First-principles data

trigonal RbRhS<sub>2</sub> (P-3m1, no. 164)
functional: PBEsol
elastic constant C13: 39.50 GPa
elastic constant C33: 117.4 GPa
elastic constant C44: 31.58 GPa
Poisson's ratio (Hill average): 0.279
longitudinal speed of sound in a polycrystal: 4.900 km/s
transverse speed of sound in a polycrystal: 2.712 km/s

monoclinic Cu<sub>3</sub>NCl<sub>2</sub>I (Pm, no. 6)
functional: LDA
net moment: 0.11 μB/atom

rhombohedral In<sub>3</sub>NO<sub>3</sub> (R-3m, no. 166)
functional: r2SCAN
remark: without LO-TO splitting
top optical phonon: 680 cm-1

orthorhombic MnAlF<sub>5</sub> (Immm, no. 71)
functional: CHGNet 0.3.0 (machine-learned potential)
volume: 12.7 Å³/atom
experiment: MnAlF5 (Cmcm): volume = 12.03 Å³/atom (diffraction)

tetragonal Ca<sub>6</sub>AgAuIn<sub>4</sub> (I4/mmm, no. 139)
functional: HISS
volume: 27.6 Å³/atom

triclinic SrCuAgGeS<sub>3</sub>Se (P1, no. 1), at 4 GPa
functional: PET-OMAD-S (machine-learned potential)
lowest optical phonon at the zone centre (negative if imaginary): 50.47 cm⁻¹

HfTi2N2 (Immm)
functional: HISS
lowest optical phonon at the zone centre (negative if imaginary): 156.4 cm⁻¹

orthorhombic Y<sub>2</sub>Pd<sub>2</sub>CdHgGe<sub>4</sub> (C222, no. 21)
functional: HSE06
density of states within about 0.4 eV of the Fermi level: 0.197 states/eV per atom
highest zone-centre vibration of the computed cell: 285.8 cm⁻¹

monoclinic Ni<sub>2</sub>B (dinickel boride) (C2/m, no. 12)
functional: optB86b-vdW+SOC
density of states within about 0.2 eV of the Fermi level: 0.463 states/eV per atom

tetragonal Zr<sub>2</sub>Ge (P4/nmm, no. 129)
functional: LDA
density of states within about 0.2 eV of the Fermi level: 0.570 states/eV per atom
shear modulus (Hill average): 65.03 GPa
Young's modulus (Hill average): 167.6 GPa
elastic constant C11: 178.3 GPa
elastic constant C12: 127.9 GPa
elastic constant C13: 72.03 GPa

cubic Zn<sub>4</sub>SiGeO<sub>8</sub> (F-43m, no. 216)
functional: PBEsol
mean electron mass: 0.26 m_e

tetragonal Ta<sub>4</sub>ON (I-4m2, no. 119)
functional: r2SCAN
density of states within about 0.2 eV of the Fermi level: 0.395 states/eV per atom
Drude plasma energy (mean over directions): 4.839 eV
Drude plasma energy (in the basal plane): 5.045 eV
Drude plasma energy (along c): 4.399 eV
resistivity times mean free path, ρλ (mean over directions): 12.36 10⁻¹⁶ Ω m²
resistivity times mean free path, ρλ (in the basal plane): 12.02 10⁻¹⁶ Ω m²

LuZrCu2Ga2 (P-6m2)
functional: r2SCAN+D3(BJ)+SOC
calculated band gap: 0.00 eV

orthorhombic Cs<sub>2</sub>ZnI<sub>3</sub>Cl (Immm, no. 71)
functional: PET-MAD-S 1.6 (machine-learned potential)
lowest optical phonon at the zone centre (negative if imaginary): -129.5 cm⁻¹

half-Heusler LiMgBi
functional: PBEsol
shear modulus (Hill average): 22.72 GPa
Young's modulus (Hill average): 55.78 GPa
elastic constant C11: 58.70 GPa
elastic constant C12: 21.81 GPa
elastic constant C44: 26.13 GPa

D022 VPd3 (I4/mmm), +1% biaxial strain in the (001) plane
functional: HSE06
remark: doubtful: the run may have ended in a false, metastable or unconverged electronic or spin state
volume: 14.9 Å³/atom
experiment: unstrained VPd3 (I4/mmm): volume = 14.34 Å³/atom (diffraction)

hexagonal TiNi<sub>2</sub>Si (P6<sub>3</sub>/mmc, no. 194), on the lattice of ScNi2Si
functional: SCAN
density of states within about 0.2 eV of the Fermi level: 0.845 states/eV per atom

Hg5SSeTe3 (R3m), +2% uniaxial strain along [0001]
functional: r2SCAN
mean transverse strain: -0.604 %

rhombohedral Cs<sub>4</sub>BeBi<sub>2</sub> (R-3m, no. 166)
functional: LAK
hole mass (harmonic mean over directions): 1.225 m_e

Ti2InP (P63/mmc)
functional: r2SCAN
calculated band gap: 0.00 eV

tetragonal LuNi<sub>2</sub>B<sub>2</sub>C (lutetium nickel borocarbide) (I4/mmm, no. 139), +1.5% uniaxial strain along [001]
functional: AM05
density of states within about 0.2 eV of the Fermi level: 0.509 states/eV per atom
energy relative to the unstrained cell: 2.118 meV/atom
uniaxial stress, positive in tension: 4.351 GPa

monoclinic Th<sub>3</sub>Te<sub>3</sub>H<sub>3</sub>IBr<sub>2</sub> (Cm, no. 8)
functional: rVV10
bulk modulus: 32 GPa

NbTaRuC (P-6m2)
functional: PET-OMAD-S (machine-learned potential)
remark: without LO-TO splitting
top optical phonon: 675 cm-1

orthorhombic InPO<sub>4</sub> (indium phosphate) (Cmcm, no. 63), on the lattice of BiPO4
functional: DD-RSH-CAM
calculated band gap: 4.26 eV
experiment: unstrained InPO4 (Cmcm): band gap = 3.8 eV